Calculated properties

Crystal	Space group	Case	observed	Theory	Cell volume per atom [Å^3/atom]
BaSrCdCl₆	Imm2	-	-	r²SCAN	28.2
CrCdInF₆	P312	-	-	PET-OMat-S (machine-learned potential)	18.1
ordered ScTe₀.₅Se₀.₅	P6₃/mmc	-	-	r2SCAN-L	22.5
CaMgGe	P4/nmm	-	-	r²SCAN	23.6
ZrSn₂S₅Se	P3m1	-	-	r2SCAN+D3(BJ)	23.4
Ag₂O₃	Fdd2	-	volume = 12.36 Å³/atom (diffraction)	vdW-DF2	14.0
AgInSe₂	R3̄m	+1.5% uniaxial strain parallel to [11̄00]	unstrained AgInSe2 (I-42d): volume = 27.00 Å³/atom (diffraction)	GGA-PBEsol	21.8
CaSnP₂O₈	C2/m	-	-	GGA-PBEsol	12.7
Au₃Sn	P6₃/mmc	-	-	GGA-PBEsol	18.7
Na₃In₂GaO₆	P3̄1m	+1% uniaxial strain parallel to [0001]	-	MACE-MPA-0 (machine-learned potential)	12.6
MoN	P6₃/mmc	-0.5% uniaxial strain parallel to [0001]	unstrained MoN (P63mc): volume = 10.01 Å³/atom (diffraction)	GGA-PBEsol	9.8
hexagonal MoTe₂	-	-0.5% uniaxial strain parallel to [11̄00]	unstrained MoTe2 (P63/mmc): volume = 24.96 Å³/atom (diffraction)	LDA	24.0